DFT results

With r2SCAN meta-GGA, we obtain for tetragonal NaSc(CO3)2 (P-4m2, tetragonal) a magnetic moment of 0.00 μB/atom.
With r2SCAN meta-GGA, we obtain for tetragonal BaMgZnSb2 (I-4m2, tetragonal) a density of 5.35 g/cm³, an energy above competing phases of 41 meV/atom and a cohesive energy of 2.84 eV/atom.
Calculations on triclinic MnSbO4 (P-1, triclinic) with r²SCAN+rVV10 yield a magnetic moment of 0.00 μB/atom.
Calculations on AgMo4O6F14 (P-1) with r2SCAN meta-GGA yield a computed band gap of 0.99 eV.
Calculations on clinopyroxene NaMnGe2O6 with r²SCAN+U+rVV10 yield a computed band gap of 1.24 eV.
Calculations on rhombohedral Mn2Fe4Co3Sn (R3m, rhombohedral) with DFT (PBE) yield a volume of 12.4 Å³/atom.
With DFT (PBE), we obtain for cubic BiPdTe (P2_13, cubic) a formation energy of -0.33 eV/atom.
Measurements on CaSc2O4 (Pnma) find a volume of 12.20 Å³/atom (diffraction). Calculations on CaSc2O4 (Fd-3m) with DFT (PBE) yield a volume of 13.6 Å³/atom.
Calculations on Th7Pt3 (P63mc) with r2SCAN meta-GGA yield a formation energy of -0.80 eV/atom.
With r²SCAN+U, we obtain for KMnF5 (P4/m) a magnetic moment of 0.00 μB/atom.
With r²SCAN+rVV10, we obtain for LaLuS3 (Pnma) a magnetic moment of 0.00 μB/atom.
With r2SCAN meta-GGA, we obtain for tetragonal KW2O6 (P4/mmm, tetragonal) a volume of 12.8 Å³/atom.
Calculations on Te2Cl (C2/m) with HSEsol yield a formation energy of -0.23 eV/atom.
Calculations on orthorhombic ErPdSi (Pnma, orthorhombic) with DFT (PBE) yield a formation energy of -0.99 eV/atom.
With r²SCAN+rVV10, we obtain for orthorhombic mercury(II) bromide iodide (Pna2_1, orthorhombic) a volume of 36.7 Å³/atom.
Experimentally, CrS (monoclinic, C2/c) has a formation enthalpy of -155.65 kJ/mol, or -0.8066 eV/atom (298 K). With DFT (PBE), we obtain for CrS (Pbcm) a formation energy of -0.52 eV/atom.